[r2SCAN+U] MgMnTi₂O₆ (R3): V/N = 10.6 Å³/atom
[HSE06] MnIn₇V₈O₃₂ (P1̄): V/N = 13.4 Å³/atom
[r2SCAN+rVV10] CsTeSe₃ (P2₁/c): V/N = 33.6 Å³/atom
[r2SCAN+U] Mg2Mo3O8 (P63mc): V/N = 11.0 Å³/atom; vs experiment: volume = 10.93 Å³/atom (293 K, diffraction)
[r²SCAN] OsAl₂ (P6₄22), no spin: V/N = 13.8 Å³/atom
[r²SCAN] α-titanium: V/N = 17.3 Å³/atom; vs experiment: volume = 17.66 Å³/atom (diffraction)
[r²SCAN] SrMgPd (Pnma): V/N = 25.0 Å³/atom
[r²SCAN] mullite-type BiMn₂O₅: V/N = 11.6 Å³/atom; vs experiment: volume = 11.59 Å³/atom (diffraction)